First-principles data

crystal; space group; case; theory; remark; result; expt.
Hf2SSe5Zr; #156; +1.6% biaxial strain in the (0001) plane; GW (G₀W₀@PBE); -; calculated smallest direct gap 1.698 eV; -
wurtzite indium monoantimonide; #186; -; PET-OMAD-S (machine-learned potential); without LO-TO splitting; highest zone-center phonon 174 cm⁻¹; InSb (zinc blende, F-43m): highest zone-centre phonon = 180 cm⁻¹ (Raman spectroscopy)